Formula  Space group  Theory  Volume [Å³ per atom]  experiment
La<sub>3</sub>Al<sub>3</sub>Si<sub>2</sub>  Cmcm  r²SCAN  25  -
Co<sub>2</sub>V<sub>2</sub>O<sub>7</sub>  P2<sub>1</sub>/c  r2SCAN+U  12  volume = 11.71 Å³/atom (diffraction)
MgRh<sub>6</sub>Ir  Fm-3m  r²SCAN  14  -
Ba4As2BrCl  P2/m  r2SCAN+rVV10  37  -
ZrTaO<sub>4</sub>  P2<sub>1</sub>/c  r²SCAN  12  -
C<sub>15</sub>H<sub>13</sub>ClN<sub>2</sub>S  P-1  r2SCAN+rVV10  10  -
NaFe2I2Br6  P-1  r2SCAN+U+rVV10  36  -
Cs<sub>4</sub>Pa<sub>3</sub>Ge<sub>4</sub>O<sub>17</sub>  C2/m  r²SCAN  19  -
CuSbS2  Cc  r²SCAN  22  CuSbS2 (Pnma): volume = 20.70 Å³/atom (diffraction)
FrMnP  P4/nmm  r2SCAN+rVV10  28  -
RbMoO<sub>3</sub>(IO<sub>3</sub>)  Pna2<sub>1</sub>  r²SCAN  16  -
C18H8F2S2  P21/c  r2SCAN+rVV10  11  -
C16H18Cs2N4O12V2  P-1  r2SCAN+rVV10  11  -
Na<sub>3</sub>TmBr<sub>6</sub>  C2  r2SCAN+rVV10  30  -
BaNiAuP  P4/nmm  r²SCAN  22  -
LaAg<sub>6</sub>In<sub>6</sub>  Immm  r²SCAN  21  -
CsAuAmSe<sub>3</sub>  Cmcm  r2SCAN+rVV10  30  -
BiRhO<sub>3</sub>  C2/m  r²SCAN  13  -
Ba<sub>8</sub>Ag<sub>2</sub>Si  Cm  r²SCAN  49  -
La2PtAu3Zn4  P-4m2  r²SCAN  20  -
CoW(PO<sub>4</sub>)<sub>2</sub>  P2<sub>1</sub>/m  r2SCAN+U  12  -
RbCoFe<sub>2</sub>Br<sub>8</sub>  P1  r2SCAN+U+rVV10  31  -
NaUO<sub>2</sub>(AsO<sub>4</sub>)  P-1  r²SCAN  16  -
Ag3InGa9  C2/m  r²SCAN  19  -